DFT results

We ran hybrid DFT (HSE06) on a sheet of WMoO6 (+2% biaxial strain in its plane) and found that its calculated smallest direct gap is 1.752 eV.
We ran DFT (LDA) on ordered Ba0.5Sr0.5Hf0.5Zr0.5O3 (space group #10) and found that its hole mass (harmonic mean over directions) is 1.224 m_e.
When HfSSe (space group #12) (applied [010]–[100] shear of +3.6%) is calculated with rev-vdW-DF2, the lowest optical phonon at the zone centre (negative if imaginary) is 56.44 cm⁻¹.
We ran PET-OMat-S (machine-learned potential) on the Zr-Cd compound Zr2Cd (space group #139) and found that its volume is 22.5 Å³ per atom.
When Ni11Ge2Te4 (space group #99) (biaxially strained by +1% in the (001) plane) is calculated with rVV10, the volume is 16.1 Å³ per atom.
When a two-dimensional crystal of GeTiO3 is calculated with DFT (r2SCAN), the electron affinity is 4.04 eV.
We ran hybrid DFT (HSE06) on ordered ZnS0.5Te0.5 (space group #186) and found that its calculated smallest direct gap is 1.292 eV.
We ran PET-MAD-S 1.6 (machine-learned potential) on ordered In0.25Ga0.125Al0.625N (space group #156) and found that its volume is 11.8 Å³ per atom.
We ran DFT-PBEsol on VN (vanadium nitride) (space group #194) (biaxially strained by -3% in the (0001) plane) and found that its volume is 8.0 Å³ per atom. Measurements on unstrained VN (Fm-3m) find a volume of 8.79 Å³/atom (diffraction).
When HfZrTi2O8 (space group C222) (+1.6% uniaxial strain along [001]) is calculated with MACE-MPA-0 (machine-learned potential), the volume is 13.3 Å³ per atom.
When the W-Mo compound W5Mo2 (space group #139) (biaxially strained by +2.4% in the (001) plane, cell otherwise fixed) is calculated with DFT-PBE, the calculated band gap is 0.00 eV.
When SnAu (space group P63/mmc) is calculated with WC, the density of states at the Fermi level is 0.424 states/eV per atom.